According to Buckingham (force field), the (001) surface of rutile O2Ti (slab thickness = 7.4 Å) has a surface energy γ of 2.4 J/m². Experiment gives O2Ti (rutile, P42/mnm) a mean surface energy of 2.2 J/m² (anhydrous surface).
At the PBE+D3(BJ) level, tetragonal BCu2GaSe4 in I-4 shows a cell volume per atom of 19 Å³/atom.
According to GFN1-xTB (tight binding), tetragonal C2N3Ti5 in I4/mmm has a compression modulus of 253 GPa.
At the DFT (PBE) level, the (0001) surface of 4H-Ge (H-capped slab of thickness 6.6 Å) shows a VBM depth below vacuum of 4.5 eV.
At the DFT (PBE) level, the (100) surface of CrTaO4 in Cmmm (6.5 Å film) shows a mean nearest-neighbor separation of 1.892 Å, a distance between the top and bottom atomic planes of the slab of 5.983 Å and a shortest interatomic distance of 1.818 Å.
At the MEAM (force field) level, the (100) surface of monoclinic Co-Ni-Al compound CoNiAl2 in P2_1 (slab thickness = 9.2 Å) shows a surface energy γ of 1.5 J/m².
According to DFT (PBE), the (001) surface of RuNiSi2 in P21 (4.6 Å film) has an electron work function of 4.5 eV.
According to r2SCAN meta-GGA, the (11-20) surface of trigonal CGe5Si2 in P3m1 (slab thickness = 7.5 Å) has a calculated energy gap of 0.6 eV.
At the DFT (PBE) level, rhombohedral AlAs2In4P3 in R3m shows an E_f of -0.3 eV atom⁻¹.
According to DFT (PBE), the (110) surface of tetragonal NbP (niobium phosphide) in I4_1md (slab thickness = 5.9 Å) has an electron work function of 3.9 eV.
According to DFT (PBE), K2TaNbO6 in Pmm2 has an a-axis lattice constant of 4.012 Å, a b-axis lattice constant of 8.026 Å and a cell parameter along the c axis of 4.106 Å.
According to PW91, the (11-20) surface of rhombohedral ZrTiC (zirconium titanium carbide) in R3m (slab thickness = 8.0 Å) (remark: doubtful: it includes the strain energy of another functional's geometry) has a surface energy γ of 2.6 J/m².
At the AM05 level, Ta substituting for Nb (site 2 of 3) in HfNb3Al2C2 in P3m1 (1 in 12) shows a DOS within ~0.4 eV of EF of 0.346 states/eV per atom.
According to vdW-DF-cx, Mn substituting for Ru (next to 1 Ge, 6 Ru and 6 Si) in Ru4GeSi3 in R3 (25% Mn) has a M_tot per cell of 0.995 μ_B and a largest local magnetic moment (spin contribution) of 1.071 μ_B.
According to PBE+D3(BJ), Sb on the S site (Sb_S) (next to 2 Nb and 1 W) in monoclinic NbS2Se2W in Cm (1 out of 12) has an a-axis lattice constant of 12.38 Å, a b-axis lattice constant of 3.286 Å, a cell parameter along the c axis of 5.707 Å, an average bond length at the dopant site (3 nearest neighbors) of 2.838 Å and a volumetric strain based on volume per atom of 1.010 %.
According to rVV10, hexagonal Al5BN6 in P-62m has a VRH shear modulus G of 47.24 GPa and a VRH-averaged elastic modulus E of 121.3 GPa.
According to revPBE, the (100) surface of orthorhombic K2S3 (potassium sulfide) in Cmc2_1 (slab thickness = 7.1 Å) (remark: doubtful: it includes the strain energy of another functional's geometry) has a surface energy γ of 0.2 J/m².
At the DFT (PBEsol) level, the (111) surface of L12 Fe3Ni (slab thickness = 8.0 Å) shows a mean nearest-neighbor separation of 2.474 Å, a distance between the top and bottom atomic planes of the slab of 6.194 Å and a shortest interatomic distance of 2.465 Å.
At the DFT (PBEsol) level, a neutral missing N atom (V_N) (site 4 of 4) in hexagonal GaSc5N6 (gallium scandium nitride) in P-6m2 (36 atoms per supercell, pure elements as reference) shows a ΔEf of 2.5 eV.
At the r2SCAN meta-GGA level, Co substituting for Al in Sc3InAlN5 in R3m (1 in 4) (remark: doubtful: it includes the strain energy of another functional's geometry) shows an energy of substitution of 3.0 eV.
At the DFT (PBEsol) level, the (001) surface of fcc Ti (slab thickness = 14.2 Å) shows a DOS within ~0.2 eV of EF of 1.920 states/eV per atom.
At the DFT (PBEsol) level, the (10-10) surface of Mn2Ta Laves phase (slab thickness = 4.1 Å) (remark: doubtful) shows a surface energy γ of 3.7 J/m².
According to DFT (PBE), FeSb2 in Pnnm has a cell volume per atom of 21 Å³/atom. Experimentally, it has a volume of 20.32 Å³/atom (diffraction).
According to DFT (PBEsol), the (001) surface of MoPt2-type VPt2 in Immm (8.4 Å film) has a DOS within ~0.2 eV of EF of 1.229 states/eV per atom.
At the rev-vdW-DF2 level, orthorhombic ClITl2 in Amm2 shows an E_f of -0.9 eV atom⁻¹.
At the DFT (PBE) level, In on the Pb site (In_Pb) in pre-perovskite O3PbTi in I4/m (1 out of 8) shows a M_tot per cell of 1 μ_B.
At the DFT-LDA level, AlCdZr2Ni4In2 in Amm2 shows a cell volume per atom of 16 Å³/atom.
According to DFT (PBE), a two-dimensional crystal of rhombohedral CaINiP in R3m (3L) has a net magnetic moment μ of 0.1 Bohr magnetons per atom.
According to DFT-LDA, the (110) surface of tetragonal Mn-Ni-Al compound MnNiAl2 in P4/mmm (slab thickness = 5.9 Å) has a net magnetic moment μ of 0.7 Bohr magnetons per atom.
At the PBE+D3(BJ) level, the (101) surface of tetragonal Na-Zn compound Na2Zn in I4/mcm (slab thickness = 4.5 Å) (remark: doubtful: it includes the strain energy of another functional's geometry) shows a surface energy γ of 0.4 J/m².
At the DFT (PBE) level, the (010) surface of MoPt2-type Ni2V (slab thickness = 8.9 Å) shows a DOS within ~0.2 eV of EF of 1.345 states/eV per atom.
According to DFT (PBE), a two-dimensional crystal of 1T-CrTe2 (layer number N = 1) has a DOS within ~0.2 eV of EF of 0.540 states/eV per atom, a near-EF spin polarization of 62.60 % and a largest local magnetic moment (spin contribution) of 3.119 μ_B.